We ran r2SCAN+SOC on tetragonal Ta$_5$Mn$_4$Ni in P4/mmm (+3% (001) biaxial strain) (remark: doubtful) and found that its electronic DOS in a window of about ±0.2 eV centered on the Fermi energy is 0.584 states/eV per atom. When tetragonal ZrWGe in P4/nmm is calculated with DFT (r2SCAN), the ΔH$_f$ is -0.48 eV atom⁻¹. We ran HSE06@PBE on trigonal Mg$_4$S$_2$SeTe in P3m1 (-2% (0001) biaxial strain) and found that its theoretical band gap is 2.06 eV. When tetragonal TiNb$_2$WCo$_2$ in I4mm is calculated with SOGGA, the theoretical band gap is 0.00 eV. We ran MACE-MPA-0 (machine-learned potential) on Nb5Zn in P4/mmm (remark: doubtful: the cell is unstable against strain in DFT) and found that its single-crystal elastic constant C11 is 245.4 GPa, its single-crystal elastic constant C12 is 136.9 GPa, its single-crystal elastic constant C13 is 108.4 GPa, its single-crystal elastic constant C33 is 294.4 GPa and its single-crystal elastic constant C44 is 25.30 GPa. We ran DFT (PBEsol) on tetragonal W$_2$Fe$_6$SiGe$_3$ in I4mm and found that its electronic DOS in a window of about ±0.4 eV centered on the Fermi energy is 0.672 states/eV per atom. When rhombohedral LaTi$_2$FeO$_6$ in R3 is calculated with LDA+U, the magnetization M is 0.33 μB per atom. We ran HSE06+D3 on InGa2TeSe2 in P3m1 (-1% biaxial strain in the (0001) plane) and found that its strain perpendicular to the (0001) plane is 0.640 %. We ran SCAN+rVV10 on orthorhombic MnFe$_3$Co$_2$Ni$_4$ in Pmm2 and found that its magnetization M is 1.88 μB per atom. When rhombohedral HgBe$_4$S$_2$Te$_3$ in R3m is calculated with r2SCAN-L, the theoretical band gap is 0.16 eV. We ran rev-vdW-DF2 on orthorhombic lead(II) oxide (+1.2% (100) biaxial strain) and found that its average electron effective mass is 0.33 m0. When hcp Au in P63/mmc is calculated with WC, the electronic DOS in a window of about ±0.2 eV centered on the Fermi energy is 0.297 states/eV per atom and the average Fermi velocity is 12.91 10⁵ m/s. When orthorhombic Mo$_2$ReSnS$_8$ in Pmm2 (Pmm2 ordering, 0% unlike pairs) is calculated with HSE06+D3(BJ), the theoretical band gap is 0.00 eV. We ran PET-OMat-S (machine-learned potential) on orthorhombic Mo$_4$Co$_3$Ir in Pmm2 and found that its wavenumber of the lowest-lying optical phonon at the Brillouin zone centre (negative if imaginary) is 58.87 cm⁻¹. We ran WC on rock salt nickel oxide (remark: not the ground state) and found that its magnetization M is 0.79 μB per atom. When triclinic Co$_2$Cu$_2$Ni in P$\bar{1}$ is calculated with EAM (force field), the atomic volume is 11.3 Å³/atom. When tetragonal BaV$_2$SnO$_6$ in P4/mmm is calculated with DFT (PBEsol), the electronic DOS in a window of about ±0.2 eV centered on the Fermi energy is 0.341 states/eV per atom, the spin polarization P close to the Fermi level is 12.71 % and the maximum site-projected spin moment is 0.349 μB. When monoclinic Mn$_2$Ru$_5$RhGa$_4$ in Cm (+1% (010) biaxial strain) is calculated with DFT (PBEsol) (remark: not the ground state), the magnetization M is 0.43 μB per atom. When monoclinic NaLiV$_2$Se$_3$S in C2/m (+1.5% (001) biaxial strain) is calculated with DFT (PBEsol), the theoretical band gap is 0.28 eV. When Cu3CS4 in I-42m (+0.5% uniaxial strain along [001]) is calculated with PET-MAD-S 1.6 (machine-learned potential), the atomic volume is 15.3 Å³/atom. When tetragonal Co$_2$PtPd in P4/nmm is calculated with DFT (PBEsol), the magnetization M is 1.08 μB per atom. When rhombohedral carbon dioxide in R$\bar{3}$m is calculated with HSE06+D3 (remark: doubtful: two programs disagree under rVV10), the atomic volume is 15.4 Å³/atom. Experiment gives CO2 (Pa-3) a volume of 14.82 Å³/atom (150 K, diffraction). When hexagonal HfCo$_7$ in P$\bar{6}$m2 is calculated with DFT (r2SCAN), the magnetization M is 1.23 μB per atom. As measured, HfCo7 (hexagonal) has a saturation moment per atom of 0.997 μB. We ran SCAN on hexagonal TaCo$_3$ in P6$_3$/mmc (remark: doubtful: it includes the strain energy of another functional's geometry) and found that its E − E(R$\bar{3}$m) is 5.77 meV atom⁻¹. We ran DFT (PBEsol) on tetragonal Mn$_3$Fe$_3$Pt$_2$Ni$_2$ in P4mm (P = 6 GPa) and found that its electronic DOS in a window of about ±0.2 eV centered on the Fermi energy is 0.861 states/eV per atom, its spin polarization P close to the Fermi level is -7.91 % and its maximum site-projected spin moment is 3.413 μB. We ran BLYP on cubic MnCo$_2$Ge in Fm$\bar{3}$m (+0.8% (001) biaxial strain) and found that its atomic volume is 12.4 Å³/atom. We ran PET-MAD-S 1.6 (machine-learned potential) on rhombohedral CdGa$_4$Sb$_4$Se in R3m and found that its bulk modulus K is 48 GPa. When CH8N4O4Te in P-1 is calculated with r2SCAN+D3(BJ), the longest N–neighbour distance in the first coordination sphere is 1.069 Å. When trigonal YGeTaO$_6$ in P312 (-1% (0001) biaxial strain) is calculated with mBJ, the strong-absorption onset (α = 10 μm⁻¹) is 5.668 eV, the reflectivity R(λ = 589 nm) is 9.865 %, the n at 589 nm is 1.916, the imaginary part of the refractive index at 589 nm is 0.000, the n at 193 nm is 2.284 and the imaginary part of the refractive index at 193 nm is 0.960. When rhombohedral Mn$_2$NiMoO$_6$ in R3 (P = 6 GPa) is calculated with SevenNet-l3i5 (machine-learned potential), the atomic volume is 11.0 Å³/atom. We ran DFT-LDA on Mg2Zn2STe3 in R3m (remark: doubtful: it includes the strain energy of another functional's geometry) and found that its ΔH$_f$ is -0.63 eV atom⁻¹. When orthorhombic Ti$_4$CdAu in Pmmn is calculated with HISS (remark: doubtful: it relaxed to a cell whose proportions differ from the given one's by over 8%), the atomic volume is 17.3 Å³/atom.